Simulation summary

crystal & space group & case & method & remark & V/N [Å^3/atom] & measured \\
\hline
W2MoN3 & P-6m2 & -3% uniaxial strain along [1-100] & GGA-PBEsol & - & 10 & - \\
Zr2N & P42/mnm & under an applied pressure of 4 GPa & GGA-PBEsol & doubtful: two programs disagree under PBEsol & 15 & - \\
BiInAu4 & R3 & (0001) biaxial strain, ε = -4.5% & PET-OMat-S+D3(BJ) (machine-learned potential) & - & 20 & - \\
Fe2BiRuO6 & R3 & - & GGA-PBEsol & doubtful & 11 & - \\
MgSn3O4 & P4mm & - & PBE+D3(BJ) & - & 17 & - \\
chalcopyrite CdGeP2 & I-42d & +1.5% uniaxial strain along [100] & PET-MAD-S 1.6+D3(BJ) (machine-learned potential) & - & 22 & unstrained CdGeP2 (I-42d): volume = 22.15 Å³/atom (diffraction) \\
α-BeCl2 & Ibam & - & CHGNet 0.3.0+D3(BJ) (machine-learned potential) & - & 21 & volume = 22.58 Å³/atom (diffraction) \\
ScGdO3 & P3m1 & - & MACE-MPA-0+D3(BJ) (machine-learned potential) & - & 13 & ScGdO3 (Pnma): volume = 12.47 Å³/atom (diffraction) \\
W3Zr2N5 & R-3m & under an applied pressure of 20 GPa & r2SCAN meta-GGA & - & 10 & - \\
ordered MoReS3.5Se0.5 & P3m1 & - & PBE+D3(BJ) & - & 17 & - \\
Pb11Bi & Pmm2 & +1.6% uniaxial strain along [001] & GGA-PBEsol & - & 30 & - \\
SnHfS4 & P-3m1 & - & PET-OMat-S+D3(BJ) (machine-learned potential) & - & 22 & - \\
SnSi5Ge6 & Pm & - & PET-OMat-S (machine-learned potential) & - & 23 & - \\
ScCdInO4 & R3m & at 3 GPa & GGA-PBE & - & 14 & - \\
ordered Ga0.5Al0.5Sb & P-4m2 & +3% axial strain in the [110] direction & PET-OMat-S (machine-learned potential) & - & 31 & - \\
VSi5C6 & P-4m2 & +1.5% axial strain in the [001] direction & GGA-PBEsol & - & 11 & - \\